DFT results

| compound | symmetry | case | lab value | theory | volume per atom [Å³/atom] |
|---|---|---|---|---|---|
| In6AsPS4 | C2/m | - | - | SOGGA11 | 21.8 |
| rhombohedral ordered MoS0.5SeTe0.5 | R3m | +2.4% isotropic strain within the (0001) plane | - | rVV10 | 22.3 |
| cubic niobium monoxide | Pm-3m | - | volume 12.44 Å³/atom (diffraction) | DFT (LDA) | 12.0 |
| orthorhombic ordered GeSe0.75Te0.25 | Cmmm | - | - | DFT-r2SCAN | 23.3 |
| cubic Nb3Pd | Pm-3n | - | - | PET-OMAD-S (machine-learned potential) | 16.9 |
| tetragonal Si3CGe2 | I-4m2 | - | - | PET-OMAD-S (machine-learned potential) | 16.9 |
| rhombohedral Nb2Ti3Mn | R-3m | - | - | r2SCAN+rVV10 | 16.0 |
| monoclinic Na2LaScSeS3 | Pm | - | - | DFT-r2SCAN | 23.6 |
| V2TaNbC4 | Pmm2 | - | - | vdW-DF3-opt1 | 10.0 |
| MgZn2O3 | I-4m2 | at 8 GPa | - | rigid-ion Morse (force field) | 11.2 |
| Ti3Al | I4/mmm | - | Ti3Al (P63/mmc): volume 16.72 Å³/atom (300 K, diffraction) | DFT-PBEsol | 16.2 |
| trigonal TaSnS3Te | P3m1 | - | - | DFT (LDA) | 21.2 |